Calculations on CuCs2Cl4 [Pnma, #62] with revPBE+D3 yield a second-order elastic constant C33 of 20.0 GPa, a second-order elastic constant C44 of 1.4 GPa and a second-order elastic constant C66 of 3.4 GPa.

With rVV10, we obtain for NaSb [P21/c] a formation energy from the elements of -0.34 eV per atom. Measurements on NaSb (P21/c) find a formation enthalpy of -66.11 kJ/mol (selected value of Hultgren et al.).

With optB88-vdW, we obtain for Bi3CsSe5 [Pnma, #62] a calculated minimum direct band gap of 1.06 eV.

With DFT-r2SCAN, we obtain for Ba2B10O17 [P-1, #2] an average volume per atom of 10.8 Å^3/atom. Experimentally, it has a volume of 10.64 Å³/atom (296 K, diffraction).

With DFT-PBE, we obtain for tetragonal TlS [I4/mcm, #140] an average volume per atom of 27.9 Å^3/atom. Experimentally, it has a volume of 25.76 Å³/atom (diffraction).

Calculations on GaTb4SbS9 [Aea2, #41] with DFT-HSE06 yield a unit cell dimension a of 13.510 Å, a lattice constant b of 13.866 Å and a lattice parameter c of 14.164 Å. Measurements on it find a = 13.53, b = 13.85, c = 14.05 Å (293 K, diffraction, on the paper's own axes).

Calculations on hexagonal HfB2 with vdW-DF-cx yield an aggregate shear modulus of 247 GPa, a tensile modulus (isotropic) of 563 GPa, an aggregate Poisson's ratio of 0.139, a second-order elastic constant C11 of 606 GPa, a second-order elastic constant C12 of 68.9 GPa and a second-order elastic constant C13 of 134 GPa. Experimentally, HfB2 (P6/mmm) has a shear modulus of 228 GPa, a Young's modulus of 500 GPa (AlB2 type) and a Poisson's ratio of 0.12 (polycrystal).

Calculations on Ni3P [I-4] with vdW-DF2 yield a Ni spin moment of 0.00 μB.

With DFT-r2SCAN, we obtain for perovskite RbMnF3 [Pm-3m] an average volume per atom of 15.2 Å^3/atom.

With AM05, we obtain for CeB4 [P4/mbm, #127] an average volume per atom of 10.2 Å^3/atom. In the lab, it shows a volume of 10.62 Å³/atom (diffraction).

With r²SCAN+D3, we obtain for CeTl2P2S7 [P2_1/c, #14] (remark: D3 may have made this false) an average volume per atom of 25.3 Å^3/atom. Measurements on it find a volume of 25.06 Å³/atom (175 K, diffraction).

With G0W0@HSE06, we obtain for chalcopyrite SnZnAs2 (structure relaxed with r2SCAN+rVV10) a calculated minimum direct band gap of 0.90 eV. When it is measured, the band gap is 0.73 eV.